First-principles data

At the DFT (r2SCAN) level, rhombohedral Cu3TaS3Te (R3m, no. 160) shows an enthalpy of formation of -0.64 eV atom⁻¹.

According to hybrid DFT (HSE06), orthorhombic Mn3Al2Si (Cmmm, no. 65) (remark: doubtful: it includes the strain energy of another functional's geometry) has an enthalpy of formation of 0.08 eV atom⁻¹.

According to DFT (PBEsol), tetragonal Zr4Ti4ZnAg3 (I4mm, no. 107) has an enthalpy of formation of -0.08 eV atom⁻¹.

At the DFT (LDA) level, D022 NbAl3 (biaxially strained by +2% in the (110) plane) shows a V/N of 15.9 Å3/atom.

According to DFT (r2SCAN), ST12 C has a θ_D from the mean sound velocity of 2185 K. In experiments on C (diamond), the Debye temperature is 2230 K (low temperature limit).

At the DFT (PBEsol) level, cubic Zr4IrRh3As4 (P-43m, no. 215) (remark: without LO-TO splitting) shows a highest optical phonon frequency at Γ of 249 1/cm.

At the DFT (r2SCAN) level, rhombohedral Sr4Pd2Au (R-3m, no. 166) shows a V/N of 30.3 Å3/atom.

According to TPSS, tetragonal V4Fe5Ge (P4/mmm, no. 123) (remark: doubtful) has a DOS near E_F (about ±0.2 eV) of 0.978 states/eV per atom, a spin polarization ratio near the Fermi energy of 66.36 % and a largest local magnetic moment (spin contribution) of 1.600 μB.

According to DFT (PBEsol), tetragonal NpCuPO (P4/nmm, no. 129) has a lattice parameter a of 3.711 Å, a lattice parameter c of 8.063 Å, a crystallographic density D_x of 10.39 g/cm³, a mean nearest-neighbour (NN) spacing of 2.305 Å, a d_min(O–first shell) of 2.267 Å and a maximum first-shell O–neighbour separation r_max of 2.267 Å. Experiment gives NpCuPO (P4/nmm) a = 3.773, c = 8.189 Å (100 K, diffraction).

At the DFT (r2SCAN) level, monoclinic BaAgBr6 (C2/m, no. 12) shows a DOS near E_F (about ±0.2 eV) of 0.350 states/eV per atom.

At the RS-DDH level, monoclinic C9H9ClO3 (P21, no. 4) (pressure: 2 GPa) shows a calculated lowest direct band-gap energy E_dir of 5.666 eV.

At the DFT (PBEsol) level, Ti2CoCuAl4 (R-3m) shows a V/N of 13.9 Å3/atom.

At the MEAM (force field) level, rhombohedral Mn2Fe3Ni3 (R-3m, no. 166) shows an elastic tensor component C44 of 45.80 GPa, a Poisson's ratio from the Hill-averaged bulk and shear moduli of 0.345, a longitudinal wave velocity of the polycrystalline aggregate of 5.526 km s⁻¹, a speed of sound (shear waves, polycrystal) of 2.687 km s⁻¹ and a θ_D from the mean sound velocity of 396.2 K.

According to hybrid DFT (HSE06), cubic PuGe3 (Pm-3m, no. 221) (remark: not the ground state) has a net magnetic moment μ of 0.00 μB/atom.

At the optB88-vdW level, monoclinic Ga2ScAlO6 (C2/m, no. 12) (lattice parameters set to Lu2ScAlO6 values) shows a calculated lowest direct band-gap energy E_dir of 0.952 eV.

At the PBE0@PBE level, willemite-II Si3N4 (I-43d) (+1% biaxial strain in the (001) plane) shows a calculated band gap of 6.13 eV. Measurements on unstrained Si3N4 (amorphous) find a band gap of 5.0 eV (298 K).

According to N12, tetragonal Hf3V2C3N2 (I4/mmm, no. 139) has an enthalpy of formation of -0.99 eV atom⁻¹.

At the MACE-MPA-0 (machine-learned potential) level, monoclinic RbAg2AuS2 (C2/c, no. 15) shows a V/N of 30.9 Å3/atom.

At the DFT (PBEsol) level, orthorhombic Fe2Co4Si3Ge (Pmm2, no. 25) (uniaxial [001] strain of +2%, laterally clamped) shows a DOS near E_F (about ±0.2 eV) of 0.764 states/eV per atom, a spin polarization ratio near the Fermi energy of -24.39 %, a largest local magnetic moment (spin contribution) of 2.011 μB and a uniaxial tensile stress (negative in compression) of 6.559 GPa.

According to r2SCAN+rVV10, L12 CoNi3 has a spin polarization ratio near the Fermi energy of -81.38 % and a largest local magnetic moment (spin contribution) of 1.992 μB. When CoNi3 (alloy, Fm-3m) is measured, the ordered moment is 1.9 μB (for Co, neutron diffuse scattering).

At the DFT (r2SCAN) level, orthorhombic ordered MgSe0.125Te0.875 (Pmm2, no. 25) (+3% [010] uniaxial strain) shows a V/N of 33.0 Å3/atom.

At the PBEsol+SOC level, tetragonal Y2TiIrSi2 (P-4m2, no. 115) shows a DOS near E_F (about ±0.2 eV) of 0.894 states/eV per atom, a largest local magnetic moment (spin contribution) of 0.193 μB and a maximum absolute local orbital moment of 0.017 μB.

According to hybrid DFT (HSE06), tetragonal CsCaP (P4/nmm, no. 129) has a calculated lowest direct band-gap energy E_dir of 2.666 eV, a modulus of rigidity (Hill average) of 12.73 GPa, an E_Hill of 32.28 GPa, an elastic tensor component C11 of 51.21 GPa, an elastic tensor component C12 of 7.49 GPa and an elastic tensor component C13 of 14.69 GPa.

At the DFT (LDA) level, orthorhombic inverse perovskite Sr3SiO (remark: doubtful: the gap is so narrow that the bands may be inverted) shows a m_e* of 0.11 mₑ.